DFT results

1. BaThP2 (R-3m): r2SCAN density 5.96 g/cm³, energy relative to competing phases -55 meV/atom, atomisation energy per atom 5.28 eV per atom
2. Ni4Al3Si(11-20) surface (R-3m), slab: large: BEEF-vdW, on RPBE's structures BEEF-vdW chlorine adsorption energy E_ads -0.97 eV, E_ads of OH (BEEF-vdW) -0.70 eV, difference in adsorption energies (Cl minus OH) at the BEEF-vdW level -0.27 eV
3. Y2Cr2C3 (C2/m): r2SCAN magnetic moment per atom 0.00 μB per atom
4. ThMg2Si2 (P-3m1): r2SCAN density 4.71 g/cm³, atomisation energy per atom 4.17 eV per atom
5. W2NiRu (Pmmn): r2SCAN density 15.77 g/cm³, energy relative to competing phases 85 meV/atom, atomisation energy per atom 6.68 eV per atom, density of states at the Fermi level 0.65 per eV per atom
6. CuAl3PN5 (P-42_1m): DD-r2SCANH with spin-orbit coupling theoretical energy gap 3.44 eV
7. KLa3Pd2Te3 (P-3m1): r2SCAN+rVV10 γ (most stable face and termination) 0.52 J/m²
8. ordered Sn0.25Ge0.75Te (R3m): r2SCAN+rVV10 magnetic moment per atom 0.00 μB per atom
9. Al7VO12 (R3): r2SCAN+U cell volume per atom 8.7 Å3/atom
10. TiNiB3 (Cmcm): r2SCAN shear modulus of elasticity 186 GPa, Young modulus 450 GPa
11. CrB-type NiB: revTPSS enthalpy of formation -0.30 eV per atom; vs measured: formation enthalpy -46 kJ/mol (quoted from thermochemical reference data)
12. SrSn4As5 (I4/m): r2SCAN magnetic moment per atom 0.00 μB per atom
13. IrV3O9 (P-6c2): r2SCAN magnetic moment per atom 0.00 μB per atom
14. AgInSiSe4 (I-4), B substituting for Si (B_Si): the study of a defect (r2SCAN, along one configuration coordinate) room-temperature spectral width of the acceptor emission 0.44 eV, defect Huang-Rhys factor S 24.1
15. HgCdNb2O7 (Ima2): r2SCAN density 7.08 g/cm³, energy relative to competing phases 22 meV/atom, atomisation energy per atom 5.30 eV per atom
16. ThRh2Au (P4/mmm), no spin: r2SCAN cell volume per atom 18.2 Å3/atom
17. MoPd (P4/nmm): PBEsol magnetic moment per atom 0.00 μB per atom
18. Nb6Ni16Ge3As4(10-14) surface (R-3m), no spin: r2SCAN surface energy per unit area 1.92 J/m²
19. Nb2MoIn (I4/mmm): r2SCAN density 8.49 g/cm³, atomisation energy per atom 5.26 eV per atom, density of states at the Fermi level 0.685 per eV per atom
20. Sr2AgGe3(PO4)6 (P1): r2SCANh (remark: the magnetic order is undecided) magnetic moment per atom 0.00 μB per atom
21. Sr8NiFe6RhO24 (Pm-3m): r2SCAN shear modulus of elasticity 93 GPa, Young modulus 234 GPa
22. CsBC8 (P63/mmc): r2SCAN magnetic moment per atom 0.00 μB per atom
23. diopside (CaMgSi2O6), ion: Mn2+, site: Ca: a hybrid's calculation of manganese's light (HSE06 ΔSCF on r2SCAN+U's structure, scaled to measurement) emission energy Eem of Mn²⁺ 2.16 eV
24. Cu2TaPdTe4(201) surface (P-42m): r2SCAN surface energy per unit area 0.46 J/m²